Computed values

Q: What does rVV10 give for ZnN6 (space group P21/c) (-1% biaxial strain in the (001) plane)?
A: The lowest zone-center optical phonon frequency (negative if imaginary) is 32.24 1/cm.

Measurements on LuB2C2 (P4/mbm) find a volume of 9.76 Å³/atom (diffraction).
Task: estimate the HSE06 result for LuB2C2 (space group I4/mcm).
Answer: mean atomic volume 10 A^3/atom

Q: What does PET-OMat-S (machine-learned potential) give for HfMoN₂ (space group P312, #149)?
A: The elastic stiffness constant C44 is 180.7 GPa, the Poisson's ratio (Hill) is 0.277, the longitudinal acoustic velocity (polycrystalline average) is 6.540 km s⁻¹, the transverse sound velocity v_t of the polycrystalline aggregate is 3.631 km s⁻¹ and the Debye temperature (elastic) is 540.8 K.

Task: estimate the r2SCAN result for Mg₄S₂SeTe (space group R3m, #160).
Answer: mean atomic volume 26 A^3/atom

Q: What does r2SCAN give for CoAl₇ (space group P2/m, #10)?
A: The electron-phonon interaction constant lambda is 0.462 and the electronic mean free path at T = 300 K is 9.533 nm.

Experiment gives CuAlBr4 (P-42c) an optical gap of 4.39 eV (powder, diffuse reflectance onset).
Q: What does PBEsol0 give for CuAlBr₄ (copper(I) tetrabromoaluminate) (space group I-4, #82)?
A: The calculated smallest valence-to-conduction band gap at the same k-point is 4.894 eV, the arithmetic mean of the Voigt and Reuss shear moduli is 6.84 GPa, the aggregate Young's modulus Y (VRH) is 16.36 GPa, the elastic stiffness constant C11 is 14.56 GPa, the elastic stiffness constant C12 is 1.59 GPa and the elastic stiffness constant C13 is 9.03 GPa.

Q: What does r2SCAN give for Zr₂Hf₂CoIrSi₄ (space group C222, #21) (at the lattice parameters of Zr₂Ta₂CoIrSi₄)?
A: The D(E) averaged from about 0.2 eV below to about 0.2 eV above E_F is 0.497 states/eV per atom, the spin polarisation in the vicinity of the Fermi level is 1.96 % and the maximum local spin moment is 1.358 Bohr magnetons.

Q: What does MACE-MPA-0 (machine-learned potential) give for Sr₄AlGa₃O₁₀ (space group Fmm2, #42)?
A: The mean atomic volume is 14 A^3/atom.

Q: What does PBEsol give for Zn₄SeSPo₂ (space group I-4, #82) (ε_[110] = +2%, uniaxial)?
A: The mean atomic volume is 26 A^3/atom.

Q: What does PET-OMAD-S (machine-learned potential) give for ordered HgS₀.₅Te₀.₅ (space group I-42d, #122) (remark: without LO-TO splitting)?
A: The highest Γ-point phonon frequency is 249 1/cm.

Task: estimate the r2SCAN+rVV10 result for ordered Ba₀.₂₅Ca₀.₇₅Se (space group Cmmm, #65).
Answer: mean atomic volume 28 A^3/atom

Q: What does r2SCAN give for La3O4Br (space group P4/mmm)?
A: The mean atomic volume is 20 A^3/atom.

Task: estimate the r2SCAN result for Cu2CaGeS4 (space group I-42m).
Answer: ΔH_f -0.9 eV atom⁻¹

Q: What does rVV10 give for Au₂N₂C₂SO (space group Pm, #6) ((001) biaxial strain, ε_∥ = +3%, ε_⊥ = 0)?
A: The lowest zone-center optical phonon frequency (negative if imaginary) is 40.27 1/cm.

Task: estimate the TASK result for Ti₂W₃S₄Se₆ (space group P3m1, #156).
Answer: D(E) averaged from about 0.4 eV below to about 0.4 eV above E_F 0.369 states/eV per atom

Q: What does PBEsol+SOC give for MnNi2Zn4 (space group R-3m)?
A: The D(E) averaged from about 0.2 eV below to about 0.2 eV above E_F is 0.524 states/eV per atom, the maximum local spin moment is 3.392 Bohr magnetons and the largest orbital moment magnitude on any atom is 0.015 Bohr magnetons.